Computed values

## cristobalite-type boron orthophosphate in I-4, #82
B3LYP results
average volume per atom: 11.0 Å^3/atom
lab value: volume = 10.38 Å³/atom (diffraction)

## alpha-germanium(II) selenide
r²SCAN+rVV10 results
remark: of the electrons alone, at long wavelengths
index of refraction: 3.57
birefringence: 0.211
lab value: refractive index = 4.25 (at 589 nm)

## α-dysprosium sesquisulfide, r²SCAN-relaxed geometry
HISS results
remark: 4f levels left out
theoretical energy band gap: 1.86 eV
lab value: band gap = 1.77 eV (orthorhombic)

## niobium triselenide in P2_1/m, #11
r²SCAN+D4, Reuss's bound, as under hydrostatic pressure results
bulk modulus B0: 36 GPa

## cubic caesium silver bismuth bromide, at the r2SCAN+rVV10 geometry
G0W0 from r²SCAN results
theoretical minimum direct energy gap: 3.87 eV
lab value: Cs2AgBiBr6 (Fm-3m): smallest direct gap = 2.5 eV (film, optical absorption)

## caesium silver bismuth chloride double perovskite in Fm-3m, #225
revPBE results
formation energy per atom: -1.32 eV/atom

## Ni5Pr in P6/mmm, #191
vdW-DF2 results
average volume per atom: 15.5 Å^3/atom
lab value: volume = 14.12 Å³/atom (diffraction)

## PbCl2-type thorium disulphide in Pnma, #62
PET-MAD (a learned potential that was trained on r²SCAN), at its own relaxed structure and not DFT's results
average volume per atom: 22.2 Å^3/atom
lab value: volume = 22.29 Å³/atom (diffraction)

## rock-salt magnesium monosulfide
r²SCAN0 results
formation energy per atom: -1.75 eV/atom
lab value: formation enthalpy = -347.2 kJ/mol, or -1.799 eV/atom (rocksalt, 298 K)

## WOCl4 in I4
hybrid DFT (HSE06) results
lattice parameter a: 9.478 angstrom
c lattice constant: 3.988 angstrom
lab value: a = 8.48, c = 3.995 Å (crystal structure determination)

## manganese thiophosphate in C2/m, #12
LAK results
spin contribution to the Mn magnetic moment: 4.42 μ_B
lab value: ordered moment = 4.43 μB (for Mn, by neutron diffraction)

## defect chalcopyrite mercury indium selenide, at the r2SCAN+rVV10 geometry
hybrid DFT (HSE06) results
theoretical energy band gap: 1.45 eV
lab value: band gap = 1.58 eV (experimental column of Table 2)

## tetragonal thallium indium telluride in I4/mcm, #140
HSEsol results
average volume per atom: 31.9 Å^3/atom
lab value: volume = 32.38 Å³/atom (diffraction)

## niobium iron antimonide in F-43m, #216
revPBE results
bulk modulus B0: 160 GPa

## barium magnesium tetrafluoride in Cmc2_1, #36
HSE06, Reuss's bound, as under hydrostatic pressure results
bulk modulus B0: 58 GPa
lab value: bulk modulus = 60.65 GPa (orthorhombic, 293 K, adiabatic, Hill average of single-crystal constants, ultrasonic pulse)

## CdI2-type cobaltous bromide
r²SCAN+rVV10 results
formation energy per atom: -0.63 eV/atom
lab value: formation enthalpy = -220.9 kJ/mol (C6, 298 K)